DFT results

HgCu₂Cd₂MgO₆ (Cm) was studied in SevenNet-l3i5 (machine-learned potential), where its bulk modulus B equals 94 GPa.
Within GGA-PBEsol, rock-salt TiN (Fm-3m) is found to have a bulk modulus B of 302 GPa. Experiment gives it a bulk modulus of 270 GPa (polycrystal, 298 K).
Within PET-MAD-S 1.6 (machine-learned potential), CdPb₃SeTe₃ (Amm2) is found to have a bulk modulus B of 25 GPa.
Within EAM (force field), Au₃Ni₅ (I4/mmm) is found to have a bulk modulus B of 134 GPa.
Co (Fm-3m) was studied in GGA-PBEsol, where its bulk modulus B equals 248 GPa. As measured, it has a bulk modulus of 182 GPa (300 K).
zinc monoxide was studied in GGA-PBEsol, where its bulk modulus B equals 146 GPa. When it is measured, the bulk modulus is 142.6 GPa (zincite, single crystal, 298 K, adiabatic, constant electric field).
Within MACE-MPA-0 (machine-learned potential), Hf₃CN₂ (P-3m1) is found to have a bulk modulus B of 272 GPa.
Within MACE-MPA-0 (machine-learned potential), wurtzite zinc monosulfide is found to have a bulk modulus B of 68 GPa. As measured, it has a bulk modulus of 76 GPa (single crystal).
Within GGA-PBEsol, AlCr₃N (Pm-3m) (in the unit cell of Cr₃GaN) is found to have a bulk modulus B of 262 GPa.
Mg2SnGeO6 (R3) was studied in rigid-ion Morse (force field), where its bulk modulus B equals 175 GPa.
Al₂Ga₅P₂As₅ (R3m) was studied in PET-MAD-S 1.6+D3(BJ) (machine-learned potential), where its bulk modulus B equals 71 GPa.
B2 RhAl (Pm-3m) was studied in GGA-PBE, where its bulk modulus B equals 192 GPa.
Within PET-OMAD-S (machine-learned potential), tetragonal lead(II) titanate is found to have a bulk modulus B of 76 GPa. In the lab, it shows a bulk modulus of 81.56 GPa.
Within GGA-PBE, cubic titanium(IV) oxide (Fm-3m) is found to have a bulk modulus B of 249 GPa. In experiments on TiO2 (tetragonal), the bulk modulus is 210.2 GPa (single crystal, 293 K, Reuss value from single-crystal elastic constants).
Ni₅PtFeMn (Imma) was studied in PET-OMat-S (machine-learned potential), where its bulk modulus B equals 179 GPa.
Within GGA-PBEsol, tantalum monoarsenide (P-62m) is found to have a bulk modulus B of 144 GPa.